According to r²SCAN+rVV10, orthorhombic CuBiS (Pnma) has a net magnetic moment μ of 0.00 μB/atom.
According to r2SCAN, the tetragonal MgTh (102) surface (P4/nmm) has a vacuum work function of 3.61 eV.
At the r²SCAN, with HSE06's ε∞ level, trigonal ZrFeSbO6 (P312) shows a static dielectric constant ε0 of 24.2.
According to r2SCAN, Pd2AgGa (P4/mmm) has a ΔHf of -0.45 eV per atom.
According to r2SCAN, orthorhombic Al4CuCe (Cmcm) has a maximum magnetic moment on an individual atom of 0.89 Bohr magnetons, a magnetization of 0.00 T, an absolute DOS spin polarization at EF of 0.00 % and a magnetic energy difference ΔE = E_other − EFM (lowest-energy other order) of -7 meV per magnetic atom.
According to r2SCAN, NiTeO4 (P2/c) has a bulk elastic modulus of 170 GPa.
At the rev-vdW-DF2 level, beta-SnS (Cmcm) shows a volume of 24.2 Å³/atom. Measurements on SnS (Pnma) find a volume of 24.19 Å³/atom (diffraction).
At the AMSET (on r²SCAN's bands) level, tetragonal SnSe2 (I-42d) shows a μe in the photodiode of 64.6 cm²/Vs and a hole drift mobility in the photodiode of 11.2 cm²/Vs.
According to r²SCAN+rVV10, the tetragonal Sn2CuLi2 (100) surface (I4_1/amd) has a surface energy γ of 0.96 J m⁻².
At the r²SCAN+rVV10 level, monoclinic GeTa2O6 (C2/c) shows a volume of 12.4 Å³/atom.
According to Boltzmann equation in r²SCAN, hexagonal InMg2N (P6_3/mmc) (remark: without scattering by electrons; metallic, and in good metals electrons carry most of the heat; the lattice part leaves out scattering by electrons, so may be too high) has a κe at 300 K (Wiedemann–Franz, r2SCAN) of 18.00 W/(m·K), a ratio of maximum to minimum directional lattice thermal conductivity at 300 K from the Boltzmann transport equation with the r2SCAN functional of 4.85, a lattice thermal conductivity along the least conductive direction at 300 K (BTE, r2SCAN) of 1.85 W/(m·K) and an avg. lattice thermal conductivity (LTC) at 300 K with the r2SCAN meta-GGA of 6.6 W/(m·K).
At the the Wannier-Mott model (on r²SCAN's masses and permittivity) level, InAl2N3 (P63mc) (remark: by the Wannier-Mott model) shows a calculated Eb of the optical-gap exciton of 0.09 eV.